DFT results

Task: estimate the HSE06@PBE result for InYAl2N4 [Cm].
Answer: calculated band gap 2.64 eV

Q: What does DFT (PBE) give for InGaO3 [Cm] (ε_biax = +3% in the (100) plane, all other strains zero)?
A: The energy relative to the unstrained cell is 21.01 meV/atom and the mean in-plane stress, positive in tension is 8.635 GPa.

Q: What does DFT (PBEsol) give for MgPtAs2 [R3m] (remark: doubtful: it includes the strain energy of another functional's geometry)?
A: The formation energy is -0.02 eV per atom.

Task: estimate the DFT-LDA result for a sheet of PbSe (-1% uniaxial strain in its plane, at right angles to a shortest lattice vector).
Answer: electron effective mass 0.11 electron masses

Task: estimate the PBE+D3(BJ) result for ReMoS2Te2 [P3m1] (-1% (0001) biaxial strain).
Answer: lattice constant a 3.245 Å, lattice constant c 12.91 Å, density 8.487 g/cm³, mean distance to the nearest neighbour 2.499 Å, shortest distance from Mo to its first shell of neighbours 2.400 Å and longest distance from Mo to its first shell of neighbours 2.703 Å

Task: estimate the DFT-LDA result for CdSnF6 [R-3] (ε_biax = +4.5% in the (0001) plane, all other strains zero) (remark: doubtful: it relaxed to a cell whose proportions differ from the given one's by over 8%).
Answer: energy relative to the unstrained cell 10.96 meV/atom and mean in-plane stress, positive in tension 2.363 GPa

Q: What does DFT (PBEsol) give for ZnPt2In3 [R3m] (remark: doubtful: it includes the strain energy of another functional's geometry)?
A: The formation energy is -0.40 eV per atom.

Task: estimate the PBE+D3(BJ) result for W2MoS3Se3 [Cm] (-0.8% (001) biaxial strain).
Answer: longest distance from Se to its first shell of neighbours 2.537 Å and strain normal to the (001) plane 0.221 %

Q: What does DFT (PBE) give for ordered Ba0.5Sr0.5TiO3 [Pmm2]?
A: The volume is 12.8 Å³ per atom.

Q: What does DFT (PBE) give for MgSnO2 [P4/nmm] (remark: doubtful: it includes the strain energy of another functional's geometry)?
A: The formation energy is -1.61 eV per atom.

Q: What does r2SCAN+D3(BJ) give for Au2HgSiTe4 [I-42m] (remark: doubtful: it includes the strain energy of another functional's geometry)?
A: The formation energy is -0.06 eV per atom.

Q: What does DFT (PBE) give for Cu2Zn [I4/mmm]?
A: The density is 8.366 g/cm³, the mean distance to the nearest neighbour is 2.591 Å, the lattice constant a is 2.656 Å, the lattice constant c is 10.84 Å and the mean distance from the Cu site to its 12 nearest neighbours is 2.617 Å.

In the lab, TiAl (P4/mmm) shows a formation enthalpy of -75 kJ/mol.
Q: What does DFT (PBE) give for B2 TiAl?
A: The formation energy is -0.27 eV per atom.

Q: What does r2SCAN meta-GGA give for rock salt NdSe [Fm-3m]?
A: The elastic Debye temperature is 233.5 K.

Q: What does DFT-LDA give for Mn3FeNi12 [P4/mmm]?
A: The lattice constant a is 3.454 Å, the lattice constant c is 13.84 Å, the density is 9.302 g/cm³ and the mean distance to the nearest neighbour is 2.438 Å.

Q: What does HSE06@PBE give for a sheet of Tl4O3 (+1% biaxial strain in its plane)?
A: The calculated band gap is 1.61 eV.

Task: estimate the DFT (PBEsol) result for ZrTa2Mo3C6 [P2/m].
Answer: density of states within about 0.4 eV of the Fermi level 0.412 states/eV per atom

Task: estimate the PBE+D4 result for In3P2As [Imm2].
Answer: transverse speed of sound in a polycrystal 2.417 km/s and elastic Debye temperature 268.7 K

Q: What does DFT-LDA give for YGe2InTe5 [P3m1] (-2% (0001) biaxial strain)?
A: The calculated band gap is 0.00 eV.

Task: estimate the DFT (PBEsol) result for V2WCN2 [Amm2] (+4.5% biaxial strain in the (001) plane).
Answer: lattice constant a 2.837 Å, lattice constant b 2.924 Å, lattice constant c 14.08 Å, density 9.265 g/cm³, mean distance to the nearest neighbour 2.111 Å and shortest distance from V to its first shell of neighbours 2.088 Å

Q: What does DFT-LDA give for RbHgBr3 [Pm-3m] (remark: without LO-TO splitting)?
A: The highest zone-center phonon is 172 cm⁻¹.

Task: estimate the DFT (PBE) result for a 2D sheet of MoTe2 (+1.5% in-plane uniaxial strain perpendicular to the shortest lattice vector, other dimensions fixed).
Answer: mean distance to the nearest neighbour 2.743 Å, height between the outermost atoms 4.104 Å, shortest distance from Mo to its first shell of neighbours 2.700 Å and longest distance from Mo to its first shell of neighbours 2.924 Å

Task: estimate the DFT (PBEsol) result for MnCu3 [Cmmm] (remark: not the ground state).
Answer: formation energy 0.17 eV per atom

Q: What does PBE+D3(BJ) give for MgSn5O6 [P4mm]?
A: The lattice constant a is 3.864 Å, the lattice constant c is 13.94 Å, the density is 5.698 g/cm³, the mean distance to the nearest neighbour is 2.177 Å, the shortest distance from Sn to its first shell of neighbours is 2.227 Å and the longest distance from Sn to its first shell of neighbours is 2.268 Å.

Q: What does DFT-LDA give for L12 Ni3Au?
A: The calculated band gap is 0.00 eV.

Q: What does DFT-LDA give for HfGeO4 [P-4m2] (at a pressure of 3 GPa) (remark: doubtful)?
A: The hole mass (harmonic mean over directions) is 1.492 m_e.

Q: What does DFT (PBE) give for SrIn2SbP [P63mc] (ε_[0001] = +1%, uniaxial)?
A: The lattice constant a is 4.376 Å, the lattice constant c is 18.80 Å, the density is 5.006 g/cm³, the mean distance to the nearest neighbour is 2.868 Å, the shortest distance from Sb to its first shell of neighbours is 2.847 Å and the longest distance from Sb to its first shell of neighbours is 2.847 Å.

Q: What does PET-MAD-S 1.6+D3(BJ) (machine-learned potential) give for PbMg3S4 [R3m] (at 1.5 GPa)?
A: The volume is 24.2 Å³ per atom.

Task: estimate the DFT (PBEsol) result for KZnErH6 [P3m1] (remark: not the ground state).
Answer: magnetic moment 0.30 μB per atom

Task: estimate the DFT (PBE) result for PbSi2C3 [P3m1].
Answer: formation energy 0.57 eV per atom

Measurements on GeO2 (P42/mnm) find a band gap of 4.6 eV (rutile, single crystal, spectroscopic ellipsometry).
Q: What does HSE06@PBE give for rutile GeO2?
A: The calculated smallest direct gap is 3.420 eV.

Q: What does DFT (PBE) give for ordered W0.5Mo0.5Al5 [P312] (at a pressure of 4 GPa)?
A: The volume is 14.9 Å³ per atom.